Simulation summary

According to r2SCAN+rVV10, monoclinic CuMoS2 (P21/c) has a calculated band gap of 0.00 eV. According to r2SCAN meta-GGA, Rh5AuC4 (C2/m) has a calculated band gap of 0.00 eV. According to r2SCAN+rVV10, tetragonal HgCd3Te4 (I-42m) has a calculated band gap of 0.73 eV. Measurements on Cd0.75Hg0.25Te (alloy, F-43m) find an optical gap of 1.03 eV (film, electrodeposited, annealed at 300 C, optical absorption). At the r2SCAN meta-GGA level, Sc3ZrCo3Pd4Sn4 (R3m) shows a calculated band gap of 0.00 eV. According to HSE06 hybrid DFT, hexagonal silver indium sulfide (P63mc) has a calculated band gap of 1.70 eV. In the lab, AgInS2 (I-42d) shows a band gap of 1.87 eV (300 K). According to r2SCAN+rVV10, rhombohedral Ca5TeS4 (R-3m) has a calculated band gap of 1.36 eV. According to r2SCAN meta-GGA, hexagonal Zn2TiWN4 (P63/mmc) has a calculated band gap of 0.00 eV. At the DFT (PBEsol) level, monoclinic YFeCuGe2 (P21/m) shows a calculated band gap of 0.00 eV. At the HSE06 hybrid DFT level, cubic NaLi3N (Fd-3m) shows a calculated band gap of 0.00 eV. At the HSE06 hybrid DFT level, tetragonal TlPb2BiO4 (P4mm) shows a calculated band gap of 1.84 eV. At the r2SCAN+rVV10 level, Lu2SnO4 (R-3) shows a calculated band gap of 0.94 eV. According to r2SCAN meta-GGA, triclinic SrMoSiO6 (P1) has a calculated band gap of 3.62 eV. At the r2SCAN meta-GGA level, hexagonal Zr3WOs3Si2 (P-62m) shows a calculated band gap of 0.00 eV. According to r2SCAN+rVV10, Ag2ZnSiS4 (Pc) has a calculated band gap of 2.24 eV. In experiments on Ag2ZnSiS4 (Pc), the optical gap is 3.28 eV. According to r2SCAN meta-GGA, monoclinic RhF2 (P21/c) has a calculated band gap of 0.89 eV. According to HSE06 hybrid DFT, Gd4PdO7 (C2/m) has a calculated band gap of 2.34 eV. At the r2SCAN+U+rVV10 level, monoclinic Bi2CoGaO6 (P21/c) (spin polarisation off) shows a calculated band gap of 1.54 eV. At the HSEsol level, Li4HgS3 (C2/m) shows a calculated band gap of 3.77 eV. According to r2SCAN+rVV10, orthorhombic Y2VTe5 (Pbam) has a calculated band gap of 0.00 eV. At the DD-RSH-CAM with spin-orbit coupling level, monoclinic InVO4 (C2/m) shows a calculated band gap of 6.28 eV. According to HSE06 hybrid DFT, tetragonal NiMo2O6 (P42/mnm) has a calculated band gap of 2.13 eV. According to r2SCAN+rVV10, Nd2Pd3Sb4 (Pnma) (remark: 4f levels left out) has a calculated band gap of 0.00 eV. According to r2SCAN meta-GGA, monoclinic Ta6C5 (C2/m) has a calculated band gap of 0.00 eV. According to r2SCAN meta-GGA, K2Ba2GaGe2 (C2/m) has a calculated band gap of 0.00 eV.